HSE06@PBE gives a sheet of 1T-HfS2 in P-3m1 (3 layers) a valence band maximum below the vacuum level of 6.85 eV.
r2SCAN gives the α-quartz germanium dioxide(0001) surface (d_slab = 9.6 Å) a valence band maximum below the vacuum level of 8.73 eV.
LDA gives a two-dimensional structure of BiYI6 in R3, rhombohedral (2 ML) a valence band maximum below the vacuum level of 6.65 eV.
PBE+D3 predicts that a two-dimensional structure of gallium telluride has a valence band maximum below the vacuum level of 5.20 eV.
PBE+D3(BJ) predicts that a two-dimensional structure of BiSbSeTe2 in P21/m, monoclinic (1 ML) has a valence band maximum below the vacuum level of 5.11 eV.
revPBE predicts that a two-dimensional structure of PtNiMn2Cl8 (remark: not the ground state) has a valence band maximum below the vacuum level of 6.07 eV.
revTPSS predicts that the alpha-sodium disulfide(10-10) surface (d_slab = 17.7 Å) has a valence band maximum below the vacuum level of 3.82 eV.
rSCAN predicts that the (100) surface of HfO2 in Pca21 (10.4 Å film) has a valence band maximum below the vacuum level of 7.49 eV.
PBEsol predicts that the tin dioxide(10-10) surface in P3121, trigonal (d_slab = 10.6 Å) has a valence band maximum below the vacuum level of 7.65 eV. Experiment gives SnO2 (rutile, P42/mnm) an ionisation energy of 8.5 eV.
HSE03 predicts that a two-dimensional structure of TiHf2S6 in C2/m, monoclinic (2 ML) has a valence band maximum below the vacuum level of 6.53 eV.
PBE predicts that the (100) surface of Sc5GaN6 in C2/m (20.3 Å film) has a valence band maximum below the vacuum level of 3.52 eV.
r2SCAN+D3(BJ) predicts that a (100) film of MgZn2Te3 (about 11 Å thick ({110} on the underlying cubic axes), with S for the outermost Te) has a valence band maximum below the vacuum level of 5.63 eV.
r2SCAN0 gives the ordered In0.5Ga0.5As(11-20) surface in P3m1, trigonal (d_slab = 10.4 Å) a valence band maximum below the vacuum level of 5.90 eV.
PBE gives a slab cut parallel to the (11-20) plane of Y2CSe (thickness ≈ 7 Å, indices referred to the ordered cell) a valence band maximum below the vacuum level of 3.31 eV.
r2SCAN gives the ordered CdSe0.5Te0.5(11-20) surface in P3m1, trigonal (d_slab = 6.7 Å) a valence band maximum below the vacuum level of 5.85 eV.
PBEsol gives the ordered Ge0.5Si0.5O2(010) surface in Cmmm, orthorhombic (d_slab = 9.2 Å) a valence band maximum below the vacuum level of 7.56 eV.